Task: estimate the PBE+D3(BJ) result for CuInI₄ (space group R3̄m, no. 166) (-1.5% isotropic strain within the (0001) plane) (remark: doubtful).
Answer: density of states within about 0.4 eV of the Fermi level 0.747 states/eV per atom

Task: estimate the PBE result for W2Si3C5 (space group R3m) (+2% uniaxial strain along [0001], other dimensions held).
Answer: density of states within about 0.2 eV of the Fermi level 0.273 states/eV per atom

Q: What does MS2 give for LaTiTaNbO₈ (space group P2, no. 3)?
A: The largest spin moment on one atom is 0.853 μB.

Q: What does PET-OMAD-S (machine-learned potential) give for wurtzite aluminium phosphide (space group P6₃mc, no. 186) (+1% uniaxial deformation along [11̄00])?
A: The energy relative to the unstrained cell is 0.747 meV/atom and the uniaxial stress, positive in tension is 1.147 GPa.

Q: What does r2SCAN give for PtNiSi₂ (space group Pmn2₁, no. 31)?
A: The density of states within about 0.2 eV of the Fermi level is 0.254 states/eV per atom.

Q: What does PBE give for NiAsS₃ (space group C2/m, no. 12)?
A: The density of states within about 0.2 eV of the Fermi level is 0.534 states/eV per atom.

Task: estimate the PBEsol result for SrPbTi2O6 (space group Fm-3m) (+1% biaxial strain in the (001) plane).
Answer: density 6.661 g/cm³, mean distance to the nearest neighbour 2.121 Å, shortest distance from O to its first shell of neighbours 1.943 Å, longest distance from O to its first shell of neighbours 1.975 Å and strain normal to the (001) plane -0.671 %

Q: What does LDA give for selenium (space group P3₁21, no. 152)?
A: The lowest optical phonon at the zone centre (negative if imaginary) is 136.2 cm⁻¹.

Q: What does PBE0 give for tetragonal lead titanium oxide (-1% isotropic strain within the (001) plane)?
A: The theoretical band gap is 3.64 eV.

Task: estimate the PBEsol result for Ba2FeVO6 (space group Pmm2) (-2.4% uniaxial strain along [100]).
Answer: density of states within about 0.2 eV of the Fermi level 0.254 states/eV per atom, spin polarisation near the Fermi level -42.28 %, largest spin moment on one atom 3.154 μB, energy relative to the unstrained cell 4.453 meV/atom and uniaxial stress, positive in tension -4.966 GPa

Task: estimate the r2SCAN result for cubic germanium monoselenide.
Answer: shear modulus (Hill average) 49.08 GPa, Young's modulus (Hill average) 116.9 GPa, elastic constant C11 174.8 GPa, elastic constant C12 7.14 GPa, elastic constant C44 33.77 GPa and Poisson's ratio (Hill average) 0.191

Task: estimate the PBE result for La₂Co₂GaB₂ (space group C2/c, no. 15).
Answer: formation energy -0.26 eV/atom

Q: What does HSE06@PBE give for a nanosheet of gallium(II) sulfide (uniaxial strain ε_yy = -0.5%, y in-plane and ⊥ shortest lattice vector)?
A: The theoretical smallest direct gap is 3.380 eV.

Q: What does r²SCAN+rVV10 give for CdInGaS₄ (space group P222, no. 16) (remark: doubtful: it includes the strain energy of another functional's geometry)?
A: The formation energy is -0.84 eV/atom.

Q: What does PBE give for NaSmS₂ (space group P4/mmm, no. 123) (-1.6% isotropic strain within the (001) plane)?
A: The net magnetic moment is 1.25 μB/atom.

Task: estimate the PW91 result for niobium arsenide (space group I4₁md, no. 109) (-1% isotropic strain within the (110) plane).
Answer: energy relative to the unstrained cell 4.402 meV/atom and mean in-plane stress, positive in tension -3.909 GPa

Q: What does PBEsol give for Cr₃Pb (space group Pm3̄n, no. 223) (remark: doubtful)?
A: The density is 10.88 g/cm³, the mean distance to the nearest neighbour is 2.473 Å, the lattice constant a is 4.804 Å and the mean distance from the Pb site to its 12 nearest neighbours is 2.686 Å.

Q: What does revTPSS give for TiTa₅C₆ (space group P3̄m1, no. 164)?
A: The density of states within about 0.4 eV of the Fermi level is 0.308 states/eV per atom.

Task: estimate the PBEsol result for CrMnPGe (space group Cm) (remark: doubtful).
Answer: net magnetic moment 0.00 μB/atom

Task: estimate the PBE+D3 result for rhombohedral aluminium carbide (space group R3̄m, no. 166) (-0.8% isotropic strain within the (0001) plane).
Answer: volume 11.2 Å³/atom
In the lab, unstrained Al4C3 (R-3m) shows a volume of 11.42 Å³/atom (diffraction).

Task: estimate the PET-MAD-S 1.6 (machine-learned potential) result for PdAg₂ZnAl₄ (space group Amm2, no. 38) (+0.8% isotropic strain within the (010) plane).
Answer: volume 16.0 Å³/atom

Task: estimate the PBE result for a nanosheet of aluminum nitride.
Answer: mean in-plane Young's modulus of the sheet 113.9 N/m

Task: estimate the MACE-MPA-0 (machine-learned potential) result for SnZr₅N₈ (space group R3̄m, no. 166).
Answer: volume 13.8 Å³/atom

Task: estimate the PBEsol result for chalcopyrite silver aluminum disulfide (remark: without LO-TO splitting).
Answer: highest zone-center phonon frequency 435 cm-1